Computed values

DFT (PBE) predicts that NiPtSe₂ (P3̄m1, no. 164) has a density of states within about 0.2 eV of the Fermi level of 0.670 states/eV per atom and a mean Fermi velocity of 4.066 10⁵ m/s. PET-OMat-S (machine-learned potential) gives ordered Mg₀.₇₅Zn₀.₂₅O (P4/mmm, no. 123) (-3.6% strain along [001], no Poisson relaxation) an energy relative to the unstrained cell of 11.85 meV/atom and a uniaxial stress, positive in tension of -11.65 GPa. DFT (r2SCAN) gives diphosphorus trioxide (P₂O₃) (P4₂/mcm, no. 132) a volume of 10.8 Å³ per atom. In the lab, P2O3 (P21/m) shows a volume of 16.60 Å³/atom (diffraction). r²SCAN+D3(BJ)-ATM predicts that ordered InSe₀.₅S₀.₅ (P6̄m2, no. 187) (P6̄m2 ordering, 0% unlike pairs) has a volume of 28.2 Å³ per atom. PBEsol+U gives rutile nickel(II) fluoride (uniaxially strained by -0.8% along [110]) a calculated band gap of 4.51 eV. In the lab, unstrained NiF2 (P42/mnm) shows a band gap of 9.0 eV. GLLB-SC gives cubic perovskite BTO (remark: doubtful) a hole mass (harmonic mean over directions) of 1.571 m_e. DFT (r2SCAN) predicts that GeNbSi₃W (Cm, no. 8) (at a pressure of 2 GPa) has a density of states within about 0.2 eV of the Fermi level of 0.240 states/eV per atom. DFT (PBEsol) predicts that ordered CdS₀.₅Te₀.₅ (P3m1, no. 156) ((0001)-plane biaxial strain: +3%) (remark: without LO-TO splitting) has a highest zone-center phonon of 251 cm⁻¹. r²SCAN+D3(BJ) gives HfSSe (R3m, no. 160) (uniaxially strained by -2.4% along [11̄00]) a mean transverse strain of 0.590 %. optB88-vdW gives ordered WS₁.₂₅Te₀.₇₅ (Cm, no. 8) a calculated smallest direct gap of 1.004 eV. DFT (PBEsol) gives Zr2N2S (P63/mmc) a calculated band gap of 0.54 eV. Measurements on Zr2N2S (P63/mmc) find an optical gap of 2.9 eV (film, nanostructure, 99 nm, ellipsometry). DFT (r2SCAN) predicts that C₆Si₃TaTi₂ (P3m1, no. 156) (remark: doubtful: it includes the strain energy of another functional's geometry) has a formation energy of -0.25 eV per atom. PW91 gives BaFe₂P₂ (I4/mmm, no. 139) a density of states within about 0.2 eV of the Fermi level of 0.502 states/eV per atom. DFT (r2SCAN) gives Hf7ZrC8 (C2/m) (at 10 GPa) a density of states within about 0.4 eV of the Fermi level of 0.119 states/eV per atom. DFT (PBEsol) predicts that a two-dimensional (2D) nanosheet of molybdenum disulphide (MoS₂) (uniaxial Δa/a0 = -1.5%, with a the shortest lattice vector) has an ionization energy of 5.88 eV. PBE+D3(BJ) predicts that ordered MoReS₃.₅Se₀.₅ (P3m1, no. 156) ((0001)-plane biaxial strain: +1.5%) has a lattice constant a of 3.193 Å, a lattice constant c of 23.97 Å, a density of 6.809 g/cm³, a mean distance to the nearest neighbour of 2.410 Å, a shortest distance from Se to its first shell of neighbours of 2.576 Å and a longest distance from Se to its first shell of neighbours of 2.576 Å. PBE+D3(BJ) predicts that W2Mo2S5Se3 (P3m1) (-1.5% biaxial strain in the (0001) plane) has a volume of 17.8 Å³ per atom. PBE+U gives Co₄F₆O (Ccce, no. 68) a largest spin moment on one atom of 2.770 μB. SevenNet-l3i5 (machine-learned potential) gives rock-salt VC (Fm-3m) a bulk modulus of 306 GPa. DFT (PBE) gives IrPd₂V₃ (Pmma, no. 51) a lattice constant a of 13.20 Å, a lattice constant b of 2.725 Å and a lattice constant c of 4.715 Å. DFT (PBEsol) gives perovskite strontium cobaltite (+2% (111) biaxial strain, out-of-plane dimension fixed) a magnetic moment of 0.50 μB per atom. In experiments on unstrained SrCoO3 (cubic perovskite, Pm-3m), the saturation moment per atom is 0.5 μB. PET-OMat-S (machine-learned potential) gives Co₂NiSi₃Ti₃ (Amm2, no. 38) (+3% strain along [100], no Poisson relaxation) an energy relative to the unstrained cell of 8.743 meV/atom and a uniaxial stress, positive in tension of 7.082 GPa. DFT (PBEsol) gives Br₆MgPbSn (P312, no. 149) (at a pressure of 2 GPa) a calculated band gap of 1.66 eV. MACE-MPA-0 (machine-learned potential) predicts that lithium scandate (LiScO₂) (P6₃/mmc, no. 194) has a lowest optical phonon at the zone centre (negative if imaginary) of -73.18 cm⁻¹.